{"formula": "CuPt-ordered InAlP₂", "sg": "R3m, no. 160", "xc": "HSE06@PBE", "calculated smallest direct gap [eV]": 2.387, "experiment": "In0.5Al0.5P (zincblende random alloy, F-43m): smallest direct gap 2.6 eV (film, low-temperature optical absorption)"}
{"formula": "half-Heusler TiPtGe", "sg": "F-43m", "case": "at 6 GPa", "xc": "DFT (PBEsol)", "Poisson's ratio (Hill average)": 0.345, "longitudinal speed of sound in a polycrystal [km/s]": 5.226, "transverse speed of sound in a polycrystal [km/s]": 2.539, "elastic Debye temperature [K]": 332.3}
{"formula": "RbO3Br", "sg": "R3m", "case": "-1% biaxial strain in the (0001) plane", "xc": "WC", "calculated smallest direct gap [eV]": 3.556}
{"formula": "Zr₂InN MAX phase", "xc": "DFT (PBEsol)", "volume [Å³/atom]": 17.0}
{"formula": "CaCu5", "sg": "P6/mmm", "xc": "DFT-LDA", "density of states within about 0.2 eV of the Fermi level [states/eV per atom]": 0.433}
{"formula": "Si₂CSn", "sg": "Fmm2, no. 42", "case": "-1% [001] uniaxial strain", "xc": "rev-vdW-DF2", "energy relative to the unstrained cell [meV/atom]": 0.889, "uniaxial stress, positive in tension [GPa]": -1.486}
{"formula": "Zr₄C₃N", "sg": "Pm-3m, no. 221", "xc": "PET-OMAD-S (machine-learned potential)", "shear modulus (Hill average) [GPa]": 153.7, "Young's modulus (Hill average) [GPa]": 374.4, "highest zone-centre vibration of the computed cell [cm⁻¹]": 542.4, "energy of mixing from ZrC and ZrN in the Fm-3m structure [meV/atom]": -52.70, "Poisson's ratio (Hill average)": 0.218, "longitudinal speed of sound in a polycrystal [km/s]": 7.853}
{"formula": "TiMoGe2", "sg": "P4mm", "xc": "DFT (PBEsol)", "bulk modulus [GPa]": 166}
{"formula": "face-centered cubic titanium", "case": "+1.6% (111) biaxial strain", "xc": "DFT (PBEsol)", "resistivity from phonons at 300 K (in the basal plane) [μΩ cm]": 37.89, "resistivity from phonons at 300 K (along c) [μΩ cm]": 38.99, "electron-phonon coupling constant λ": 1.175, "electrons' mean free path at 300 K [nm]": 1.585, "experiment": "unstrained Ti (P63/mmc): electron–phonon coupling constant 0.38 (empirical, from tunnelling, Tc and specific heat); unstrained Ti (hexagonal, P63/mmc): resistivity 48 μΩ cm (single crystal, along c, 298 K); unstrained Ti (α, hexagonal close-packed, P63/mmc): resistivity 45.35 μΩ cm (single crystal, in the basal plane, 298 K)"}
{"formula": "diamond cubic silicon", "sg": "Fd-3m, no. 227", "xc": "GW (G0W0@PBE)", "calculated band gap [eV]": 1.05, "experiment": "band gap 1.1 eV (diamond cubic)"}
{"formula": "TaRhCo2", "sg": "P4/mmm", "xc": "DFT-LDA", "volume [Å³/atom]": 12.2}
{"formula": "In₂BAs₂Sb", "sg": "I-4m2, no. 119", "xc": "MACE-MPA-0 (machine-learned potential)", "remark": "doubtful: it relaxed to a cell whose proportions differ from the given one's by over 8%", "elastic constant C11 [GPa]": 59.87, "elastic constant C12 [GPa]": 34.21, "elastic constant C13 [GPa]": 61.08, "elastic constant C33 [GPa]": 94.69, "elastic constant C44 [GPa]": -0.86}